DFT results

## Mn2NiO8 in P-3, sheet, 2 layers
HSE06 results
maximum local spin moment: 1.634 Bohr magnetons

## scandium tantalate in P2/m, free-standing 2D crystal, layer count 2
HISS+SOC results
E_vac − E_CBM: 3.9 eV

## Zr3GeSi in C2/m, indium-for-silicon substitution, site fraction 1/6
HSE06 results
substitutional energy: 2.1 eV

## CaAg2In2 in Fmmm, Ga substituting for In (5-fold site), 1 in 12
r2SCAN results
remark: doubtful: it includes the strain energy of another functional's geometry
substitutional energy: -0.1 eV

## TlNiGaF6 in P312, neutral F vacancy, 27-atom cell
HSE06 results
theoretical largest energy gap near the Fermi level: 2.175 eV
theoretical highest occupied to lowest unoccupied eigenvalue gap: 2.175 eV
total spin magnetic moment of the cell: 5 Bohr magnetons
maximum local spin moment: 1.803 Bohr magnetons

## ordered Sn2Ge0.5Si0.5C in Pm
r2SCAN results
volume per atom: 22 A^3/atom

## NaSmSe2 in R-3m
PBEsol results
D(E) averaged from about 0.2 eV below to about 0.2 eV above E_F: 2.310 states/eV per atom
mean Fermi velocity ⟨v_F⟩: 0.538 10⁵ m/s
degree of spin polarisation around E_F: 99.97 %
maximum local spin moment: 5.305 Bohr magnetons

## Mn6CN2 in P-31m, chlorine-for-nitrogen substitution, site fraction 1/6
PBEsol+DMFT results
highest long-lived on-site d-electron moment in the paramagnetic (PM) phase: 3.044 Bohr magnetons
maximum instantaneous local moment of a d shell: 3.340 Bohr magnetons

## AgZn2Ga in R3m, (11-20) surface, 8.7 Å film
optB86b-vdW results
remark: doubtful
D(E) averaged from about 0.2 eV below to about 0.2 eV above E_F: 0.320 states/eV per atom

## La2Au3AgAl4 in P-4m2, neutral silver on the gold site (5-fold site), 30 atoms/cell
HSEsol results
D(E) averaged from about 0.4 eV below to about 0.4 eV above E_F: 0.440 states/eV per atom

## Hf2Ni9Sn in P4/mmm, neutral Ni vacancy (site 3 of 4), 48-atom cell
r2SCAN+rVV10 results
D(E) averaged from about 0.4 eV below to about 0.4 eV above E_F: 0.351 states/eV per atom

## Y2ZrC3 in C2/m
PBEsol results
D(E) averaged from about 0.4 eV below to about 0.4 eV above E_F: 0.629 states/eV per atom

## PdAl3 in Pnma
PBEsol results
D(E) averaged from about 0.4 eV below to about 0.4 eV above E_F: 0.260 states/eV per atom

## Zr2TiSn2Se10 in C2/m, free-standing 2D crystal, 1 ML
rVV10 results
ΔE_f: -0.7 eV/atom

## silicon carbide in Amm2, neutral vacancy on the carbon sublattice (next to 4 Si), 48-atom supercell, C-rich conditions
optB88-vdW results
remark: doubtful: it includes the strain energy of another functional's geometry
formation enthalpy: 1.6 eV

## ScPd2Cu in P4/mmm, cobalt-for-copper substitution, site fraction 1/8
SevenNet-l3i5 (machine-learned potential) results
substitutional energy: 0.6 eV

## CoTi2Ge2 in P4/mbm, (100)-oriented surface, 9.1 Å thick layer
PBEsol results
theoretical band gap E_g: 0.0 eV

## RuPd3SiGe3 in Pm
revTPSS results
remark: doubtful: it includes the strain energy of another functional's geometry
RuPd3Ge4–RuPd3Si4 mixing energy (Pm endmembers as reference): 10.97 meV/atom

## Ba2GeTe2F2 in P-4m2, neutral Ba vacancy, 28-atom cell
CAM-B3LYP+SOC results
theoretical largest energy gap near the Fermi level: 1.635 eV
theoretical highest occupied to lowest unoccupied eigenvalue gap: 1.635 eV

## V3Mn2Fe in P4/mmm, nickel-for-manganese substitution, site fraction 1/8
PBEsol results
D(E) averaged from about 0.4 eV below to about 0.4 eV above E_F: 0.986 states/eV per atom
degree of spin polarisation around E_F: 14.50 %
total spin magnetic moment of the cell: 1.921 Bohr magnetons
maximum local spin moment: 0.611 Bohr magnetons

## Ti5Ru4Cu in P4/m, (110)-oriented surface, 14.4 Å thick layer
r2SCAN results
D(E) averaged from about 0.2 eV below to about 0.2 eV above E_F: 0.689 states/eV per atom

## Sc2ZnN in Cmcm
PBEsol results
remark: without LO-TO splitting
highest Γ-point phonon frequency: 480 cm^-1

## AgCuAu2Sn2 in Immm, (100)-oriented surface, 4.0 Å thick layer
r2SCAN results
remark: doubtful
vacuum work function: 4.1 eV

## Na2TiF6 in P-31m, neutral F vacancy, 27-atom cell
r2SCAN results
displacement d_max of the most displaced host atom: 0.315 Å

## Pd3Au3Cu2 in Immm, (100) surface, 7.8 Å film
vdW-DF3-opt2 results
remark: doubtful: it includes the strain energy of another functional's geometry
surface energy per unit area: 1.7 J m-2

## beta-lead(II) oxide
HSE06+D3 results
a-axis length: 6.047 Å
cell length b: 5.649 Å
c-axis lattice parameter: 4.702 Å
ρ: 9.229 g/cc
mean NN distance: 2.220 Å
average distance from Pb to its 4 nearest neighbors: 2.348 Å
experiment: a = 5.876 Å (diffraction, on the paper's own axes), density 9.641 g/cm³ (massicot, 300 K, X-ray cell volume)

## Zr3Zn4Se in I4/mcm
r2SCAN results
a-axis length: 7.382 Å
c-axis lattice parameter: 10.31 Å

## famatinite-type In0.25Ga0.75N, (100)-oriented surface, 4.6 Å thick layer
HISS results
theoretical band gap E_g: 1.6 eV
experiment: In0.25Ga0.75N (alloy, P63mc): band gap 2.55 eV (film, 105 nm, 295 K, optical transmission)

## Rb2MnHgCl6 in I4/mmm, Se substituting for Cl, 1 in 18
PBEsol results
remark: not the ground state
a-axis length: 7.231 Å
c-axis lattice parameter: 10.27 Å
average bond length at the dopant site (2 nearest neighbors): 2.428 Å
ΔV/V (per-atom volumes): 0.989 %

## TiNiAl5 in R3m, cadmium-for-aluminum substitution (site 5 of 5), site fraction 1/20
r2SCAN results
substitutional energy: 0.9 eV

## eta-Ti4Cu2O, nickel-for-copper substitution, site fraction 1/8
HSEsol results
total spin magnetic moment of the cell: 9.852 Bohr magnetons
maximum local spin moment: 0.465 Bohr magnetons

## TiPt in P4/mmm, (110) surface, 9.8 Å film
r2SCAN+SOC results
remark: doubtful: it includes the strain energy of another functional's geometry
surface energy per unit area: 2.3 J m-2